Simulation summary

| formula | symmetry | experiment | functional | compression modulus [GPa] |
|---|---|---|---|---|
| MgIn2S4 | Imma | - | r2SCANh | 77 |
| trippkeite (CuAs2O4) | - | - | rev-vdW-DF2 | 32 |
| BaFeSi4O10 | P4/ncc | bulk modulus 62 GPa (gillespite I (tetragonal), single crystal, isothermal, static compression) | vdW-DF2, Reuss's bound, as under hydrostatic pressure | 77 |
| tetragonal NaBH4 | P42/nmc, No. 137 | bulk modulus 22.2 GPa (tetragonal) | optB86b-vdW | 22 |
| Zr2InC MAX phase | - | bulk modulus 127 GPa (MAX phase) | vdW-DF3-opt2 | 125 |
| rutile GeO2 | P42/mnm | bulk modulus 247 GPa (powder, diamond-anvil X-ray diffraction) | r2SCAN+D3 | 258 |
| BaV6O11 | P63/mmc | - | r2SCAN+D3 | 208 |
| W | Im-3m | bulk modulus 311.5 GPa (273 K, adiabatic, from single-crystal elastic constants) | BEEF-vdW | 305 |
| CaTi2O4-type MgCr2O4 | - | bulk modulus 185.4 GPa (with its pressure derivative fixed at 4, by x-ray diffraction under pressure) | optB88-vdW | 192 |
| rhombohedral perovskite PrAlO3 | - | - | revPBE | 174 |
| bcc Cr | - | bulk modulus 162 GPa (bcc, polycrystal) | MS2 | 155 |
| Mn3Sn | P63/mmc, No. 194 | bulk modulus 64.5 GPa (hexagonal kagome, antiferromagnetic, single crystal, 300 K, resonant ultrasound spectroscopy) | r2SCAN | 69 |
| alpha-BiB3O6 | C2 | bulk modulus 38 GPa (high-pressure powder XRD) | LAK, Reuss's bound, as under hydrostatic pressure | 34 |
| 2H-MoSe2 | - | bulk modulus 45.7 GPa | r2SCAN+rVV10 | 50 |
| alpha-Fe2O3 | R-3c, No. 167 | bulk modulus 202.7 GPa (corundum type (alpha), ceramic, ultrasonic) | rVV10 | 169 |
| B2 MgAg | - | bulk modulus 68.6 GPa (beta', single crystal, 77 K, from single-crystal elastic constants) | revPBE | 59 |